At the PBEsol+D3 level, zinc-blende ZnS (biaxially strained by +2% in the (001) plane) shows a volume of 19.3 Å³/atom. Experimentally, unstrained ZnS (F-43m) has a volume of 19.09 Å³/atom (diffraction).

According to DFT (PBEsol), NbSiAs in P4/nmm, No. 129 (biaxially strained by +1% in the (001) plane) has a volume of 16.1 Å³/atom. Measurements on unstrained NbSiAs (P4/nmm) find a volume of 16.04 Å³/atom (diffraction).

At the optB88-vdW level, NiAs-type PtSn in P63/mmc (-3.6% biaxial strain in the (0001) plane) shows a volume of 20.1 Å³/atom. In experiments on unstrained PtSn (P63/mmc), the volume is 19.78 Å³/atom (diffraction).

At the DFT (PBEsol) level, ZrHfN2 in P-6m2 shows a volume of 11.6 Å³/atom.

At the DFT-LDA level, HfTiGe2 in P4/mmm, No. 123 shows a volume of 17.7 Å³/atom.

At the PBE+D3(BJ) level, Zn2C in Fm-3m, No. 225 shows a volume of 11.3 Å³/atom.

At the DFT (PBEsol) level, Li2AgAl in F-43m shows a volume of 15.0 Å³/atom. As measured, Li2AgAl (F-43m) has a volume of 16.00 Å³/atom (diffraction).

According to DFT (PBEsol), wurtzite BP in P63mc, No. 186 (biaxially strained by -1.2% in the (11-20) plane) has a volume of 11.3 Å³/atom. In experiments on unstrained BP (F-43m), the volume is 11.77 Å³/atom (diffraction).

At the DFT (r2SCAN) level, tetragonal Pt2Si (at a pressure of 6 GPa) shows a volume of 15.1 Å³/atom. Experimentally, Pt2Si (I4/mmm) at ambient pressure has a volume of 15.49 Å³/atom (diffraction).

At the DFT (PBEsol) level, WMoN2 in Pmm2, No. 25 shows a volume of 10.0 Å³/atom.

According to SevenNet-l3i5 (machine-learned potential), CaGaC in P4/nmm has a volume of 18.1 Å³/atom.

According to DFT (PBE), β-Li3Sb (uniaxially strained by +0.8% along [110]) has a volume of 17.8 Å³/atom. In the lab, unstrained Li3Sb (Fm-3m) shows a volume of 17.64 Å³/atom (diffraction).